- AuCu3-type YSn3 (Pm-3m): DFT-PBEsol ρ_calc 7.374 g/cm^3, nearest-neighbor distance averaged over all atoms 3.284 Å, lattice parameter a 4.645 Å, average distance from the Y site to its 12 nearest neighbors 3.284 Å; vs experiment: a = 4.667 Å (experimental value quoted from Kawashima et al.)
- MgTl2CdF6 (P4/mmm), under an applied pressure of 3 GPa: RS-DDH computed E_g^dir 6.174 eV
- Al2Zr2Se3S3 (Pm): rev-vdW-DF2 computed bandgap energy 0.00 eV
- Pd3NiAu2 (P4/mmm), ISPIN = 1: BLYP computed bandgap energy 0.00 eV